Calculated properties

- Pt4SiGe3 (Pm), -1% equibiaxial strain in (100): PBE calculated energy band gap 0.0 eV
- LaAlO3 (Imma), at p = 4 GPa: SevenNet-0 (machine-learned potential) volume per atom 11 Å^3/atom [measured: LaAlO3 (Pm-3m) at ambient pressure: volume = 11.08 Å³/atom (diffraction)]
- SnGeSi6 (P-42m): PBE unit-cell parameter a 5.643 Å, cell length c 5.652 Å, theoretical density 3.320 g/cm^3, mean nearest-neighbor separation 2.422 Å
- Ta2O5 (Pmmn): PBE0@PBE calculated energy band gap 4.7 eV [measured: Ta2O5 (phase not stated): band gap = 4.2 eV (300 K)]
- TaNb3Se6 (Pm), -1% equibiaxial strain in (001): PW91+SOC density of states within about 0.2 eV of the Fermi energy 0.416 states/eV per atom
- cubic perovskite SrVO3, at p = 12 GPa: r2SCAN density of states within about 0.2 eV of the Fermi energy 0.289 states/eV per atom, spin polarization P close to the Fermi level 73.60 %
- stannite Cu2ZnSnS4, -0.8% [001] uniaxial strain: revPBE+D3(BJ) E_strained − E_unstrained 0.174 meV atom⁻¹, σ (uniaxial, tension positive) -0.355 GPa
- ZrNbCN (P4mm), +3% biaxial strain in the (001) plane: PBE volume per atom 12 Å^3/atom